Simulation summary

Experiment gives ZrPd (Cm) a formation enthalpy of -0.6353 eV/atom (high-temperature mixing calorimetry at 1400 K). With r2SCAN meta-GGA, we obtain for ZrPd (space group No. 129) a heat of formation of -0.61 eV/atom. With r2SCAN meta-GGA, we obtain for MgCoGe (space group P4/nmm) (remark: the magnetic order is undecided) a magnetic moment of 0.00 μB per atom. Calculations on CuAlGe (space group No. 166) with r2SCAN meta-GGA yield a magnetic moment of 0.00 μB per atom. Calculations on CdTe-based alloy (ZnTe fraction: 25%, dopant: Li, doping level: 10^20.6/cm³, growth temp.: 1000 °C, anion share: 1) with HSE (33% exact exchange) defect energies in mass action yield a log₁₀ of the hole density in cm⁻³ of 19.39, a solid solubility as log10(atoms/cm³) of 21.03 and a supersaturation expressed as a chemical potential difference of -0.0690 eV. With r2SCAN+rVV10, we obtain for CaPo (space group Fm-3m) a cell volume per atom of 34.4 Å3/atom. Calculations on Si: the Si(001) surface with 1 Al and 2 O added, structure 64e0a4 with r2SCAN meta-GGA yield a ΔE vs. initial structure of -2.55 eV. With r2SCAN+rVV10, we obtain for Hf2N2S(001) (space group No. 71) (remark: may be polar) a surface energy per unit area of 2.71 J/m2. With PBE0, we obtain for potassium aluminum molybdate (space group No. 164) a computed bandgap of 6.37 eV. Calculations on AcRuGe2(010) (space group No. 63) with BEEF-vdW, on RPBE's structures yield a CO adsorption energy (BEEF-vdW) of -0.62 eV. Calculations on Sr2SF2 (space group P-3m1) with r2SCAN meta-GGA yield a heat of formation of -3.50 eV/atom. With VASP (PBEsol with hybrid band edges), we obtain for Si, doped with 10^20.45 cm⁻³ Ga, grown at 1200 °C a log₁₀ of the hole density in cm⁻³ of 20.44, a thermal ionisation energy of the acceptor of 0.0431 eV, a solid solubility as log10(atoms/cm³) of 20.04 and a supersaturation expressed as a chemical potential difference of 0.251 eV. With our DFT code (PBEsol), we obtain for In2O3: In2O3 with 1 Ga, 1 O and 1 H added, and 1 In removed, in charge state +1, structure 4b1d72 a ΔE vs. initial structure of -0.54 eV. With HSE (33% exact exchange) defect energies in mass action, we obtain for phosphorus-doped ZnTe with a dopant concentration of 10^17.65 cm⁻³, grown at 450 °C and anion share 0.35 (remark: an upper limit) a common logarithm of the compensating charge per cubic centimetre of 12. With r2SCAN meta-GGA, we obtain for the (110) surface of half-Heusler MgNiBi (space group F-43m) (no spin) a vacuum work function of 4.21 eV. Calculations on NbBS (space group R-3m) with r2SCAN meta-GGA yield a heat of formation of -1.04 eV/atom. Calculations on the ZrN-gated HfO2/SiO2 bilayer (1.8 nm/0.7 nm) containing 1 cap-plane Zr, 3 oxygen-plane N, 2 contact-plane Hf, 2 contact-plane Sc and 2 second-plane C atoms with drift-diffusion with the PBEsol barrier (HSE06 oxide band edges) yield a Vth of -0.237 V. With effective-mass theory with HSE06 parameters and dopant level, we obtain for InP:Cd ([Cd] = 1×10¹⁴ cm⁻³, ε = +0.52%) a dopant ionisation energy of 40.4 meV and a root mean square (RMS) radius of 2.52 nm. Calculations on BaP3 (space group No. 12) with r2SCAN+rVV10 yield an energy above the convex hull of competing phases of -41 meV/atom. Experiment gives NaOH (Cmcm) a formation enthalpy of -425.61 kJ/mol (298.15 K). With r2SCAN meta-GGA, we obtain for sodium hydroxide (space group No. 62) a heat of formation of -1.44 eV/atom. Experimentally, SrCl2 (Fm-3m) has a density of 3.052 g/cm³ (fluorite, 300 K, X-ray) and a cohesive energy of 295.2 kcal/mol. With r2SCAN meta-GGA, we obtain for fluorite-type strontium chloride (space group No. 225) a density of 3.08 g/cm3, an energy above the convex hull of competing phases of -270 meV/atom and a cohesive energy of the solid of 4.32 eV/atom. With VASP (PBEsol with hybrid band edges), we obtain for beryllium-doped BP with a dopant concentration of 10^18.43 cm⁻³, grown at 1100 °C and anion share 1 (remark: in holes, at the solubility limit) a log₁₀(doping limit/cm⁻³) of 18.03. Calculations on the (001) surface of Cu2CdSnTe4 (space group I-42m) with HSE06, with the vacuum from r2SCAN+rVV10 yield an IP_HSE06 of 5.00 eV and an E_vac − E_CBM (HSE06, most stable face) of 4.13 eV. With HSE06 hybrid DFT, we obtain for LiYS2 (space group No. 166) a computed bandgap of 2.90 eV. Calculations on InSnF3 (space group No. 147) with r2SCAN, averaged at 300 K yield an average hole effective mass of 3.58 mₑ.